DFT results

Sn4TiSSe9 (P3m1)
functional: r2SCAN+rVV10
E_f: -0.6 eV/atom

Sc4S (Cmce)
functional: TM
E_f: -0.7 eV/atom

hexagonal VZn3 (No. 194)
functional: SevenNet-0 (machine-learned potential)
E_f: 0.0 eV/atom

hexagonal ScAuIn (No. 189)
functional: r2SCAN
E_f: -0.8 eV/atom

monoclinic TiPdTe4 (No. 8)
functional: rev-vdW-DF2
E_f: -0.5 eV/atom

monoclinic europium dicarbide (EuC2) (No. 15)
functional: HSE06
E_f: -0.1 eV/atom
lab value: EuC2 (phase not stated): formation enthalpy -0.217 eV/atom (298 K)

triclinic Sc2Re2BC2 (No. 1)
functional: r2SCAN+SOC
remark: doubtful: it includes the strain energy of another functional's geometry
E_f: -0.5 eV/atom

monoclinic NaBe4As2P (No. 12)
functional: HSE06
E_f: -0.3 eV/atom

tetragonal La2Ru3CoGa4 (No. 115)
functional: HSE06
E_f: -0.5 eV/atom

GeC (P-6m2)
functional: GAM
E_f: 1.8 eV/atom

rhombohedral CdAl4P4Se (No. 160)
functional: PBEsol
E_f: -0.5 eV/atom

orthorhombic CsKBi3 (No. 69)
functional: PBEsol
E_f: -0.3 eV/atom

C11b NbSi2 (I4/mmm)
functional: r2SCAN+rVV10
E_f: -0.4 eV/atom
lab value: NbSi2 (P6222): formation enthalpy -161.1 kJ/mol (powder, 298 K, direct synthesis calorimetry)

monoclinic lithium hydroselenide (LiHSe) (No. 9)
functional: PET-OMAD-S (machine-learned potential)
E_f: -0.6 eV/atom

Ti2Ir5Mn (Amm2)
functional: BEEF-vdW
remark: doubtful: it includes the strain energy of another functional's geometry
E_f: -0.6 eV/atom

Zr2Pt6B (Fm-3m)
functional: optB88-vdW
E_f: -0.8 eV/atom

orthorhombic CaLaInSn (No. 38)
functional: SG4
E_f: -0.7 eV/atom

Sb2Te2Se (Immm)
functional: r2SCAN
E_f: -0.1 eV/atom

tetragonal Ti2MnRu3 (No. 123)
functional: PET-OMat-S (machine-learned potential)
E_f: -0.5 eV/atom

cubic CrMn2Pd (No. 225)
functional: MS-B86bl
E_f: 0.2 eV/atom

rhombohedral SrCa2Cu9 (No. 166)
functional: r2SCAN
remark: doubtful: it includes the strain energy of another functional's geometry
E_f: -0.1 eV/atom

InGaAsSb (P3m1)
functional: SCAN
E_f: -0.2 eV/atom

rhombohedral Cs4BeAs2 (No. 166)
functional: LAK
E_f: -0.5 eV/atom

trigonal Ce2NOCl (No. 156)
functional: PBEsol
E_f: -2.4 eV/atom

cubic Sc3AlO (No. 221)
functional: PBEsol
E_f: -1.5 eV/atom

orthorhombic PtHg4Cu3 (No. 47)
functional: r2SCAN
E_f: 0.1 eV/atom

trigonal Ti2N2S (No. 164)
functional: r2SCAN
E_f: -1.6 eV/atom

orthorhombic K4AuI2Cl (No. 74)
functional: HSE06
E_f: -1.4 eV/atom

Au4Ag2Li3 (C2/m)
functional: PBEsol
E_f: -0.3 eV/atom

orthorhombic NbVPt14 (No. 44)
functional: PBEsol
E_f: -0.2 eV/atom

tetragonal W2Co3Al (No. 123)
functional: PET-OMat-S (machine-learned potential)
E_f: -0.2 eV/atom

cubic W3Ir (No. 223)
functional: HSE06
E_f: 0.0 eV/atom